Simulation summary

Crystal; Symmetry; System; Theory; Remark; Calculated bandgap energy [eV]; measured
ordered Cd0.5Hg0.5S(11-20) surface; No. 160; film 4.2 angstroms in thickness; HSE06; -; 2.52; -
MgZn2O3; Imm2; (010) surface, 14.5 Å film; HSE06@PBE; -; 3.35; MgZn2O3 (alloy, P63mc): band gap = 3.99 eV (film, optical transmission)
NiCoF4(010) surface; No. 65; film 10.0 angstroms in thickness; PBE; doubtful: the gap is so narrow that the bands may be crossed or inverted; 0.02; -
ordered Sn0.25Ge0.25Si0.5O2; No. 5; -; HSE06@PBE; -; 5.30; -
WTe2; -; sheet; r2SCAN; -; 0.00; -
zinc-blende SiGe; F-43m; (110) surface, 7.9 Å film, hydrogen-capped; PW91; -; 1.35; Si0.5Ge0.5 (alloy, amorphous): optical gap = 1.43 eV (film, hydrogenated a-Si,Ge:H, about 50 at.% Ge, magnetron sputtered, Tauc plot)
ferroelectric lithium metatantalate; No. 161; -; PBE0@PBE; -; 6.39; band gap = 4.7 eV
NbTa2CN2(010) surface; No. 38; film 18.3 angstroms in thickness; PBEsol; -; 0.00; -